| Crystal | Space group | Case | Method | Remark | Bulk modulus K [GPa] | measured |
|---|---|---|---|---|---|---|
| AlPb2TaO6 | Pmm2, No. 25 | - | SevenNet-l3i5 (machine-learned potential) | - | 170 | - |
| HfSi4C5 | I-4, No. 82 | - | GFN1-xTB (tight binding) | - | 178 | - |
| HfMoSi2 | Pmm2, No. 25 | - | SevenNet-l3i5 (machine-learned potential) | doubtful: it relaxed to a cell whose proportions differ from the given one's by over 8% | 142 | - |
| Cs2RbI3 | I4/mmm, No. 139 | - | GGA-PBEsol | - | 10 | - |
| CaB6 | Pm-3m | on the lattice of YB6 | GGA-PBE | - | 170 | unstrained CaB6 (Pm-3m): bulk modulus 170 GPa (powder, synchrotron XRD in a diamond anvil cell at room temperature) |
| Sc2GaAlN4 | P3m1, No. 156 | - | PET-OMAD-S+D3(BJ) (machine-learned potential) | - | 164 | - |
| Al2GeSiO7 | Cm | - | MACE-MPA-0 (machine-learned potential) | - | 161 | - |
| HfNbN2 | P-6m2, No. 187 | - | PET-OMAD-S (machine-learned potential) | - | 264 | - |